LiMgPtAl [F$\bar{4}$3m] was studied in DFT-r2SCAN, where its calculated energy band gap equals 0.00 eV.
LiNi$_3$Sn$_2$ [P6/mmm] was studied in DFT-r2SCAN, where its calculated energy band gap equals 0.00 eV.
Within DFT-r2SCAN, SrCu$_2$O$_2$ [I4$_1$/amd] is found to have a calculated energy band gap of 2.12 eV. As measured, SrCu2O2 (I41/amd) has a band gap of 3.3 eV.
Within r2SCAN+rVV10, NaSi$_2$P$_5$ [C2/m] is found to have a calculated energy band gap of 1.18 eV.
Within r2SCAN+U, α-Sr$_2$VO$_4$ [I4/mmm] is found to have a calculated energy band gap of 0.86 eV. Experiment gives Sr2VO4 (I4/mmm) a band gap of 0.2 eV (film, optical conductivity).
Within r2SCAN+rVV10, AgHgAuS$_2$ [C2/c] is found to have a calculated energy band gap of 0.66 eV.
lanthanum orthotantalate [Pbcm] was studied in r2SCAN+rVV10, where its calculated energy band gap equals 3.17 eV.
Within DFT-r2SCAN, neptunium trisulfide [P2$_1$/m] is found to have a calculated energy band gap of 0.09 eV.
Within DFT-r2SCAN, Mg$_6$RhAl$_2$ [P$\bar{6}$2m] is found to have a calculated energy band gap of 0.00 eV.
Within DFT-HSE06, Ba(N$_3$)I [P4/nmm] is found to have a calculated energy band gap of 4.85 eV.
Within r2SCAN+rVV10, CsSiBr$_3$ [R3m] is found to have a calculated energy band gap of 1.14 eV.
Within DFT-HSE06, AgLuTe$_2$ [R$\bar{3}$m] is found to have a calculated energy band gap of 1.49 eV.